First-principles data

Within DFT (LDA), CaB2C6 (Fmm2) is found to have a total magnetic moment per atom of 0.0 μB/atom.
GdN2SV (Cmcm) was studied in DFT-PBE, where its ΔH_f equals -1.2 eV per atom.
Experimentally, CoPt (CuAuI type, P4/mmm) has an ordered moment of 1.6 μB (for Co, ordered). Experimentally, CoPt (tetragonal, P4/mmm) has a saturation magnetisation of 1 T. CoPt (P63/mmc) was studied in DFT-r2SCAN, where its highest magnetic moment on any atom equals 2.16 μ_B, its net magnetization equals 1.01 T, its abs((N_↑ − N_↓)/(N_↑ + N_↓)) at E_F equals 65 % and its energy of the lowest non-ferromagnetic order relative to the ferromagnetic state equals 77.1 meV per magnetic atom.
Within r²SCAN+rVV10, In3S2Ta (P-6m2) is found to have a ΔH_f of -0.7 eV per atom.
Within HSE06 under pressure (with r²SCAN's cells and pressures), AuCl2Cs3 (P4/mmm) is found to have a dE_g/d(ln V) (HSE06) of -0.48 eV and a HSE06 volume deformation potential of the minimum direct band gap of 0.50 eV.
Within r²SCAN+U, Cl6CoNb (C2) is found to have a mean atomic volume of 26 Å3/atom.
Within DFT-r2SCAN, YbOs2 (P63/mmc) is found to have a total magnetic moment per atom of 0.1 μB/atom.
BrP6Tl (Pc) was studied in DFT (LDA), where its crystal density equals 4.28 g cm⁻³.
Ba2BiMn2Sb3 (Imm2) was studied in r²SCAN+rVV10, where its mean atomic volume equals 31 Å3/atom.
In experiments on CuLaO2 (R-3m), the volume is 18.10 Å³/atom (diffraction). Within DFT-PBE, CuLaO2 (Pnnm) is found to have a mean atomic volume of 16 Å3/atom.
Within DFT-r2SCAN, CuNi4Si3Y (Cmcm) is found to have a crystal density of 6.40 g cm⁻³, an E_compound − E_competing phases of 50 meV per atom, an atomisation energy per atom of 5.13 eV per atom and a Fermi-level density of states of 0.55 per eV per atom.
Within r²SCAN+rVV10, I6NaSc2 (P312) is found to have a highest magnetic moment on any atom of 0.30 μ_B, a net magnetization of 0.00 T and an energy of the lowest non-ferromagnetic order relative to the ferromagnetic state of -26.2 meV per magnetic atom.
Within DFT-PBE, AsIrTh (I41md) is found to have a ΔH_f of -1.1 eV per atom.
O6ReSr2Ti (I4/m) was studied in DFT-r2SCAN, where its crystal density equals 6.87 g cm⁻³ and its atomisation energy per atom equals 6.18 eV per atom.
In experiments on AlH4Li (monoclinic, P21/c), the formation enthalpy is -117 kJ/mol, or -0.202 eV/atom (298.15 K). Within DFT-r2SCAN, AlH4Li (P3121) is found to have a ΔH_f of -0.2 eV per atom.
KSbZn (P-6m2) was studied in HSEsol, where its total magnetic moment per atom equals 0.0 μB/atom.
HeK2SiF6 (Fm-3m) was studied in r²SCAN+rVV10, where its ΔH_f equals -3.1 eV per atom.
Within DFT-r2SCAN, PRuV (P-62m) is found to have a compression modulus of 223 GPa.
Mn2O9Sr5 (Imm2) was studied in r²SCAN+U, where its total magnetic moment per atom equals 0.0 μB/atom.
Within DFT-r2SCAN, CeNiAl4Ge2 (R-3m) is found to have a mean atomic volume of 19 Å3/atom.
Within r²SCAN+rVV10, Hf2SnSe5 (Pmmn) is found to have a crystal density of 6.05 g cm⁻³, an E_compound − E_competing phases of 84 meV per atom and an atomisation energy per atom of 4.99 eV per atom.
Within DFT-HSE06, As7K3 (R3) is found to have a calculated band gap of 2.0 eV.
Within DFT-r2SCAN, TiMoCN (R3m) is found to have a total magnetic moment per atom of 0.0 μB/atom.
LaO2Tl (R-3m) was studied in DFT-HSE06, where its calculated band gap equals 2.8 eV.